Calculated properties

Q: What does HSE06+D3(BJ) give for ZrPtSe₂Te₂ [Pm]?
A: The atomic volume is 23.4 Å³/atom.

Task: estimate the r2SCAN result for YAl₂N₃ [Imm2].
Answer: atomic volume 12.6 Å³/atom

Q: What does PBEsol give for Au₂S [Pn3̄m] (under an applied pressure of 4 GPa)?
A: The atomic volume is 22.9 Å³/atom.
As measured, Au2S (Pn-3m) at ambient pressure has a volume of 21.09 Å³/atom (diffraction).

Task: estimate the HSE06 result for BaAuSn [P6₃/mmc].
Answer: atomic volume 32.6 Å³/atom

Q: What does r2SCAN give for Cu₃NCl₂I [Pm]?
A: The atomic volume is 20.5 Å³/atom.

Task: estimate the SevenNet-l3i5 (machine-learned potential) result for SrN₆ [Fddd].
Answer: atomic volume 15.6 Å³/atom

Q: What does PET-OMAD-S (machine-learned potential) give for KAuO2 [Cmcm] (+0.75% biaxial strain in the (001) plane)?
A: The atomic volume is 19.4 Å³/atom.
Experiment gives unstrained KAuO2 (Pmmm) a volume of 15.75 Å³/atom (diffraction).

Task: estimate the r2SCAN result for ordered LiBa₀.₅Ca₀.₅As [P3̄m1].
Answer: atomic volume 23.6 Å³/atom

Q: What does HISS give for RhCu₂In [Cmmm]?
A: The atomic volume is 14.3 Å³/atom.

Task: estimate the TM result for W3V [P4/mmm].
Answer: atomic volume 15.2 Å³/atom

Q: What does r2SCAN give for In2Al2P3As [R3m] (+1% uniaxial strain along [0001])?
A: The atomic volume is 23.8 Å³/atom.

Task: estimate the r²SCAN+D3(BJ) result for Bi₂Te₃ [C2/m].
Answer: atomic volume 35.0 Å³/atom
When Bi2Te3 (R-3m) is measured, the volume is 33.87 Å³/atom (diffraction).

Q: What does r2SCAN give for Pb₄CdTeSe₄ [I4/m]?
A: The atomic volume is 29.3 Å³/atom.

Q: What does SOGGA give for ordered K₁.₅Na₀.₅Mo₀.₅W₀.₅O₄ [P3m1]?
A: The atomic volume is 17.1 Å³/atom.

Q: What does rev-vdW-DF2 give for beta-ZrSi [Cmcm]?
A: The atomic volume is 17.6 Å³/atom.
In the lab, it shows a volume of 17.49 Å³/atom (diffraction).

Q: What does r2SCAN give for ordered W₀.₄Mo₀.₆N [P6̄m2]?
A: The atomic volume is 10.1 Å³/atom.